{"formula": "ScHBrI", "sg": "P63mc, No. 186", "xc": "PET-MAD-S 1.6+D3(BJ) (machine-learned potential)", "volume [Å³/atom]": 21.2}
{"formula": "Cd2SSe", "sg": "P-4m2", "xc": "HSE06", "calculated band gap [eV]": 1.70}
{"formula": "Sn2AgTe3", "sg": "Immm, No. 71", "case": "ε_[010] = +1%, uniaxial", "xc": "PBEsol", "lowest optical phonon at the zone centre (negative if imaginary) [cm⁻¹]": 31.43}
{"formula": "TlAsF6", "sg": "R-3, No. 148", "case": "+3% (11-20) biaxial strain", "xc": "r²SCAN", "remark": "doubtful: two programs disagree under PBEsol", "calculated band gap [eV]": 5.57}
{"formula": "PbSrBa2S4", "sg": "P2/m, No. 10", "xc": "vdW-DF-cx", "volume [Å³/atom]": 29.4}
{"formula": "Sn3Mg2", "sg": "R-3m, No. 166", "case": "constrained to the Mg2In3 lattice", "xc": "PBEsol", "lowest optical phonon at the zone centre (negative if imaginary) [cm⁻¹]": 26.58}
{"formula": "ordered RuGa0.5Al0.5", "sg": "Fm-3m, No. 225", "xc": "SOGGA", "volume [Å³/atom]": 13.2}
{"formula": "CsNaS", "sg": "P4/nmm", "xc": "PET-OMAD-S+D3(BJ) (machine-learned potential)", "volume [Å³/atom]": 27.5, "experimental value": "volume 30.43 Å³/atom (diffraction)"}
{"formula": "Zn2Mg4S4TeSe", "sg": "Cm, No. 8", "xc": "HSE06", "lowest optical phonon at the zone centre (negative if imaginary) [cm⁻¹]": 63.29}
{"formula": "Ti2VWN2", "sg": "P4mm", "xc": "PBEsol", "density of states within about 0.2 eV of the Fermi level [states/eV per atom]": 0.652, "Drude plasma energy (mean over directions) [eV]": 4.074, "Drude plasma energy (in the basal plane) [eV]": 4.865, "Drude plasma energy (along c) [eV]": 1.563, "resistivity times mean free path, ρλ (mean over directions) [10⁻¹⁶ Ω m²]": 11.37, "resistivity times mean free path, ρλ (in the basal plane) [10⁻¹⁶ Ω m²]": 8.307}
{"formula": "CoNbSi", "sg": "P-62m, No. 189", "xc": "PBEsol", "remark": "doubtful: the average over energy may be far from the value at the Fermi level itself, and can even change the other way", "density of states within about 0.2 eV of the Fermi level [states/eV per atom]": 0.863}
{"formula": "BaLaPd2P2", "sg": "P-3m1", "xc": "PBEsol", "volume [Å³/atom]": 22.0}
{"formula": "MgZn3Hg2S5Se", "sg": "Cm", "xc": "r2SCAN+rVV10", "calculated smallest direct gap [eV]": 1.082}
{"formula": "In2SnTeO8", "sg": "Cmmm", "case": "at 4 GPa", "xc": "HSE06", "calculated band gap [eV]": 2.75}
{"formula": "ordered Sr0.5Ca1.5CdO3", "sg": "C2, No. 5", "xc": "HSE06", "highest zone-centre vibration of the computed cell [cm⁻¹]": 478.7, "energy of mixing from SrCa5O6 and SrCd5O6 in the C2/m structure [meV/atom]": -10.69}
{"formula": "GeSbTe3", "sg": "R3m, No. 160", "xc": "HSE03+SOC", "density of states within about 0.2 eV of the Fermi level [states/eV per atom]": 0.657}
{"formula": "MgAg2SnSSe3", "sg": "Cm", "xc": "PET-OMat-S (machine-learned potential)", "lowest optical phonon at the zone centre (negative if imaginary) [cm⁻¹]": 32.51}
{"formula": "Al4ScAs5", "sg": "I-4, No. 82", "case": "constrained to the GaAl4As5 lattice", "xc": "r²SCAN", "static dielectric constant": 10.6}
{"formula": "InK4I3Br2", "sg": "C2/m, No. 12", "xc": "WC", "calculated band gap [eV]": 2.67}
{"formula": "SrO2", "sg": "Cmcm, No. 63", "xc": "PET-OMat-S (machine-learned potential)", "volume [Å³/atom]": 17.7, "experimental value": "SrO2 (I4/mmm): volume 13.76 Å³/atom (diffraction)"}
{"formula": "MgSr5S6", "sg": "C2/m, No. 12", "case": "ε_[010] = -2.4%, uniaxial", "xc": "PET-OMat-S (machine-learned potential)", "lowest optical phonon at the zone centre (negative if imaginary) [cm⁻¹]": 85.45}
{"formula": "perovskite ScGdO3", "xc": "HSE06", "calculated band gap [eV]": 6.13}
{"formula": "Y2C3N6", "sg": "C2/m, No. 12", "xc": "LC-ωPBE", "calculated band gap [eV]": 8.70}
{"formula": "PtNbTa2S8", "sg": "Pmm2, No. 25", "xc": "r2SCAN+rVV10", "volume [Å³/atom]": 19.7}